First-principles data

Within PBEsol, the (001) surface of MoGe2 in Pnma (12.8 Å film) is found to have an E_surf of 2.44 J m⁻². an o-HfO₂(010) slab in Pca2₁, No. 29 (5.0 Å thick layer) was studied in PBE, where its electron affinity χ equals 3.66 eV. Measurements on HfO2 (phase not stated) find an electron affinity of 2.7 eV. Within LDA, a sheet of PtPdSe2S2 in Pc (1 layer) (remark: doubtful) is found to have an electron affinity χ of 4.60 eV. Within AM05, monoclinic CsVAs₂Te₇ in C2, No. 5 is found to have a maximum local spin moment of 2.076 μB. S substituting for N (next to 1 Al and 5 Sc) in Sc3AlN4 in Cmmm (1 in 16) was studied in PBE, where its theoretical largest energy gap near the Fermi level equals 0.227 eV and its theoretical energy gap between occupied and unoccupied states equals 0.000 eV. a monoclinic IrCo₂Ni(100) slab in P2₁/m, No. 11 (15.4 Å thick layer) was studied in PBE, where its magnetic moment per atom equals 1.17 Bohr magnetons per atom. cubic Cd₄Te₃S in Pm-3m, No. 221 was studied in PET-OMat-S (machine-learned potential), where its Θ_D (elastic) equals 206.4 K. Within r2SCAN, the (010) surface of AgCuAl in Imm2 (7.9 Å film) (remark: doubtful: it includes the strain energy of another functional's geometry) is found to have an E_surf of 1.43 J m⁻². A neutral missing Ta atom (v_Ta) (site 1 of 2) in trigonal TaSi₂C₃ in P3m1, No. 156 (48-atom supercell, elemental reference states) was studied in LAK (remark: doubtful: it includes the strain energy of another functional's geometry), where its formation enthalpy equals 3.34 eV. Within HSE06@PBE, the (11-20) surface of GaAlO3 in R3c (9.8 Å film) is found to have an electron affinity χ of 4.43 eV. Within RPBE, tetragonal BaTiGe in P4/nmm, No. 129 (at a (001) biaxial strain of -1.6%) is found to have an electronic DOS in a window of about ±0.4 eV centered on the Fermi energy of 1.168 states/eV per atom. monoclinic MnFe₃Pt₅Ni₇ in P2, No. 3 was studied in PET-OMat-S (machine-learned potential), where its formation energy equals -0.19 eV/atom. Within PBEsol, a cubic NiZnSb(110) slab in F-43m, No. 216 (8.3 Å thick layer) is found to have an E_surf of 1.09 J m⁻². A neutral Co antisite on the Hf site (Co_Hf) in cubic HfCo₂ in Fd-3m, No. 227 (24-atom simulation cell, Hf-rich chemical potentials) was studied in PET-OMat-S (machine-learned potential), where its formation enthalpy equals 1.55 eV. Within AM05, monoclinic Mo₆CoNiB₆ in C2/m, No. 12 (remark: doubtful: it includes the strain energy of another functional's geometry) is found to have a Mo₃CoB₃–Mo₃NiB₃ mixing energy (Cmcm endmembers as reference) of -2.538 meV atom⁻¹. Nb2Mo2SSe7 in P3m1 was studied in PBE, where its electronic DOS in a window of about ±0.4 eV centered on the Fermi energy equals 0.381 states/eV per atom. Within LDA, the (11-20) surface of PbGeCSi in P3m1 (7.6 Å film) (remark: doubtful: it includes the strain energy of another functional's geometry) is found to have an E_surf of 0.90 J m⁻². Within PBEsol, a tetragonal Zn₅Se₄Te(100) slab in I-4m2, No. 119 (6.1 Å thick layer) is found to have an electron affinity χ of 3.75 eV. Within PBEsol, a ThCr2Si2-type SrCo₂P₂(101) slab (3.5 Å thick layer) is found to have an E_surf of 1.40 J m⁻². Within HSE06@PBE, an orthorhombic Ta₂O₅(010) slab in Cmmm, No. 65 (6.6 Å thick layer) is found to have a theoretical energy band gap of 3.79 eV. Experiment gives bulk Ta2O5 (phase not stated) a band gap of 3.9 eV. A 2D sheet of monoclinic TiSnS₂Se₂ in P2/m, No. 10 (1 ML) was studied in PBEsol, where its work function φ equals 5.90 eV. A neutral missing H atom (v_H) in cubic AcH₂ in Fm-3m, No. 225 (48-atom simulation cell, H-rich chemical potentials) was studied in PET-OMat-S (machine-learned potential), where its formation enthalpy equals 1.27 eV. Within PBE, rhombohedral ZrTa₄C₅ in R-3m, No. 166 is found to have a formation energy of -0.72 eV/atom. Within PBE, a B1 HfN(110) slab (9.6 Å thick layer) is found to have a work function φ of 3.62 eV. In experiments on HfN (Fm-3m), the work function is 3.7 eV. a NaCl-type ErAs(110) slab (4.0 Å thick layer) was studied in PBEsol (remark: not the ground state; doubtful), where its electronic DOS in a window of about ±0.2 eV centered on the Fermi energy equals 2.253 states/eV per atom and its spin polarization near the Fermi level equals -74.20 %. cubic BaLaFe₂O₆ in Fm-3m, No. 225 was studied in LDA, where its longitudinal wave velocity of the polycrystalline aggregate equals 6.877 km s⁻¹, its polycrystalline transverse sound velocity equals 3.891 km s⁻¹ and its Θ_D (elastic) equals 579.3 K. Within PET-MAD-S 1.6 (machine-learned potential), monoclinic In₂Al₂GaAs₅ in C2, No. 5 is found to have a cell volume per atom of 24.9 Å³ per atom. Se-site I (I_Se) in monoclinic SnSSe in P2/m, No. 10 (sublattice concentration 1/8) was studied in PBE+D3, where its theoretical largest energy gap near the Fermi level equals 0.657 eV and its theoretical energy gap between occupied and unoccupied states equals 0.000 eV. Experimentally, SnSSe (alloy, P-3m1) has a band gap of 1.59 eV (nanostructure, diffuse reflectance). Within PBE, rhombohedral Pb₃SnSe₄ in R-3m, No. 166 is found to have a unit-cell parameter a of 4.369 angstrom and a c of 42.84 angstrom. Within PBEsol, LiBiO3 in R-3c is found to have a formation energy of -1.28 eV/atom. a delta-TiN(110) slab (5.9 Å thick layer) was studied in PBEsol, where its E_surf equals 3.04 J m⁻². a cubic Cs₂NaScI₆(110) slab in Fm-3m, No. 225 (12.6 Å thick layer) was studied in PBEsol, where its E_surf equals 0.13 J m⁻².